Calculated properties

Formula; Symmetry; Functional; Mean atomic volume [Å³ per atom]; measured
Ag4Au9Ga2; P31m; r2SCAN meta-GGA; 17.2; -
Li4Sc3Zr7Ir8Cu3Sn6Sb4; P2; r2SCAN meta-GGA; 18.6; -
monoclinic SnPa₂O₆; C2/c; r2SCAN meta-GGA; 15.0; -
rhombohedral Mo₃Ca₂O₈; R3m; HSE06 hybrid DFT; 12.3; -
orthorhombic Ir₂Mo; Cmcm; r2SCAN meta-GGA; 14.5; -
hexagonal W₆GaKTe₆; P6̄; r2SCAN meta-GGA; 26.4; -
orthorhombic TiAs₂O₅; Pbcn; HSE06 hybrid DFT; 13.0; -
orthorhombic Al₈LaSr₃; Pmma; BEEF-vdW; 24.7; -
Cs4HfO4; Ibam; r2SCAN+rVV10; 28.1; -
double perovskite RuLa₂LiO₆; -; HSE06 hybrid DFT; 12.3; volume = 12.20 Å³/atom (diffraction)
Mg2PdO4; Imma; r2SCAN meta-GGA; 10.9; -
tetragonal actinium oxybromide; P4/nmm; r2SCAN+rVV10; 23.0; volume = 22.62 Å³/atom (diffraction)
NaMgScGe2Se6; P312; r2SCAN+rVV10; 25.3; -
Hf8PdZn2Tl2; I4/mmm; r2SCAN meta-GGA; 20.9; -
triclinic Sn₆InCd₆Ag₁₄GdTe₁₄Se₁₄; P1; r2SCAN+rVV10; 30.2; -
ScNiPt2; P4/mmm; r2SCAN meta-GGA; 14.8; -
orthorhombic SnPd; -; r2SCAN meta-GGA; 19.5; volume = 18.74 Å³/atom (diffraction)
monoclinic GaInAuAgO₄; P2/m; HSE06 hybrid DFT; 13.4; -
hexagonal Re₄CN; P6̄m2; r2SCAN meta-GGA; 11.5; -
GdSnI8O23F; P1; r2SCAN meta-GGA; 16.7; -
rhombohedral SnIn₈Hg₂Se₃S₁₃; R3m; r2SCAN+rVV10; 23.7; -
rhombohedral Pt₅Cs₆; R3̄; r2SCAN meta-GGA; 34.5; -
Ti2CuAu; P4/nmm; r2SCAN meta-GGA; 15.5; -
orthorhombic WBa₂O₅; Pnma; HSE06 hybrid DFT; 15.4; -
Mg2ReN3; C2/c; r2SCAN meta-GGA; 9.7; -
rhombohedral Sc₅Zn₆N₉; R3̄m; DFT-LDA; 10.8; -
tetragonal Sm₂Sr₂₉O₃₂; I4/mmm; r2SCAN meta-GGA; 17.3; -
epsilon-indium(II) selenide; P6̄m2; r2SCAN+rVV10; 29.4; -
monoclinic Mo₇CrRb₈Sb₈O₄₈; Cm; r2SCAN meta-GGA; 15.2; -
Ba6Ga10Al2O23(O2); C2; r2SCAN meta-GGA; 15.4; -
triclinic Fe₉O₁₀; P1̄; r2SCAN+U+rVV10; 10.6; -
NbCoSi; Pnma; DFT (PBEsol); 13.0; -